DFT results

TiMoC (space group R-3m); SevenNet-0 (machine-learned potential) (remark: doubtful: the cell is unstable against strain in DFT); bulk modulus: 137 GPa
CsAlSeS (space group Ama2); vdW-DF-cx (remark: doubtful); hole effective mass (harmonic mean over directions): 2.984 m_e
TiPt2Se6 (space group P-3m1), under 8 GPa; MS-B86bl; density of states within about 0.2 eV of the Fermi energy: 0.247 states/eV per atom
BC8 silicon, +3% [001] uniaxial strain; modified Tersoff (force field); frequency of the lowest Γ-point optical mode (negative values denote imaginary frequencies): 113.9 cm⁻¹
Ca2AsPS6 (space group R3), -0.5% biaxial strain in the (0001) plane; HSE06+D3 (remark: without LO-TO splitting); highest-frequency Γ mode without LO–TO splitting: 588 cm⁻¹
NaBeP (space group P-6m2); DFT-PBEsol (remark: doubtful: two programs disagree under PBEsol); isotropic average of the lattice thermal conductivity tensor at 300 K: 13.76 W/(m K); in-plane (⊥ c) lattice thermal conductivity at 300 K: 17.90 W/(m K); κ_L,c(300 K): 5.484 W/(m K); isotropic average of the lattice thermal conductivity tensor at 300 K in the absence of isotopic disorder: 13.76 W/(m K)
BaMgW2O8 (space group I-4m2); PET-OMAD-S (machine-learned potential) (remark: without LO-TO splitting); highest-frequency Γ mode without LO–TO splitting: 989 cm⁻¹
Mg2HgZn3Te6 (space group P3m1); DFT-HSE06; atomic volume: 31.6 Å3/atom
AlB2-type BaGa2 (space group P6/mmm); OFR2; density of states within about 0.2 eV of the Fermi energy: 0.608 states/eV per atom; average band velocity magnitude at E_F: 3.053 10⁵ m/s
Al4NP3 (space group Amm2); DFT-PBEsol; formation energy per atom: -0.59 eV per atom
MgCuP (space group F-43m); MACE-MPA-0+D3(BJ) (machine-learned potential); bulk modulus: 96 GPa
CsErS2 (space group R-3m), (0001) biaxial strain, ε = -1.2%; PET-OMat-S (machine-learned potential); atomic volume: 28.3 Å3/atom
wurtzite-derived Mg2PN3, +0.5% [001] uniaxial strain; DFT-PBEsol; atomic volume: 10.9 Å3/atom [measured: unstrained Mg2PN3 (Cmc21): volume 10.87 Å³/atom (diffraction)]
Ca3BeN2O (space group P4/mmm); MACE-MPA-0 (machine-learned potential); arithmetic mean of the Voigt and Reuss shear moduli: 54.06 GPa; Hill-averaged Young's modulus: 136.4 GPa; elastic tensor component C11: 184.3 GPa; elastic tensor component C12: 48.22 GPa; elastic tensor component C13: 43.81 GPa; elastic tensor component C33: 218.7 GPa
fluorite-type CoSi2 (space group Fm-3m), -2% uniaxial strain along [111]; DFT-r2SCAN; a-axis length: 5.299 angstrom; mass per unit volume: 5.141 g/cc; mean NN distance: 2.278 angstrom; d_min(Si–first shell): 2.278 angstrom; distance from silicon to the furthest atom in its first coordination sphere: 2.300 angstrom; mean transverse strain ε_trans: 0.541 % [measured: unstrained CoSi2 (cubic, Fm-3m): density 4.94 g/cm³ (theoretical density); unstrained CoSi2 (fluorite, Fm-3m): a = 5.36 Å (298 K)]
AgMg2GaO4 (space group I-42m), strained +3.38% in shear between [001] and [100]; DFT-PBEsol; total energy per atom referenced to zero strain: 2.253 meV atom⁻¹; shear stress σ_s: 1.702 GPa
KNaMg2As2 (space group P4mm); DFT (LDA); bulk modulus: 35 GPa
Cs2TaSI5 (space group I4mm); DFT-r2SCAN; calculated E_gap: 1.23 eV
aluminum niobate (space group P2/c); OFR2; electron band mass: 1.40 m_e
Li2InGaSe4 (space group I-4), +2% [001] uniaxial strain; DFT-HSE06; calculated direct band gap: 2.847 eV
CsYIn2I6 (space group R3); DFT-PBEsol; elastic tensor component C33: 12.49 GPa; elastic tensor component C44: 4.54 GPa; maximum phonon frequency at Γ (simulation cell): 154.8 cm⁻¹; isotropic Poisson ratio (VRH): 0.428
HgZn5S6 (space group P3m1); DFT-r2SCAN; frequency of the lowest Γ-point optical mode (negative values denote imaginary frequencies): 24.08 cm⁻¹; isotropic average of the lattice thermal conductivity tensor at 300 K: 3.261 W/(m K); in-plane (⊥ c) lattice thermal conductivity at 300 K: 4.533 W/(m K); isotropic average of the lattice thermal conductivity tensor at 300 K in the absence of isotopic disorder: 3.407 W/(m K)
NbHf3C4 (space group Pmmm); DFT-HSE06; density of states within about 0.2 eV of the Fermi energy: 0.173 states/eV per atom
NbTaAl (space group Imma), using the NbWAl cell parameters; DFT-r2SCAN; density of states within about 0.2 eV of the Fermi energy: 0.655 states/eV per atom
Ta2ZrN3 (space group P63/mmc); PET-MAD-S 1.6 (machine-learned potential); elastic tensor component C44: 211.0 GPa; isotropic Poisson ratio (VRH): 0.223; longitudinal wave velocity of the polycrystalline aggregate: 6.250 km/s; aggregate shear-wave velocity V_S: 3.730 km/s; Debye temperature (elastic): 547.3 K
MgZn3SeTe2S (space group Pm); DFT-HSE06; electron band mass: 0.16 m_e
dihafnium sulfide (space group P6_3/mmc), uniaxial ε_[11-20] = +2.4%, ε_⊥ = 0; DFT-r2SCAN; frequency of the lowest Γ-point optical mode (negative values denote imaginary frequencies): 76.66 cm⁻¹
WAs2 (space group C2/m), +2% uniaxial strain along [010]; WC; density of states within about 0.2 eV of the Fermi energy: 0.419 states/eV per atom
LaPdIrGe2 (space group I-4m2); LAK; formation energy per atom: -0.78 eV per atom
SrPbAlNbO6 (space group F-43m); OFR2 (remark: doubtful); hole effective mass (harmonic mean over directions): 0.971 m_e
CsAgLi2Sn2S4 (space group Cm); DFT-PBEsol (remark: doubtful); hole effective mass (harmonic mean over directions): 1.874 m_e
SiP (space group R-3m), at 1.5 GPa; r2SCAN+D3(BJ); relative volume change: -3.684 %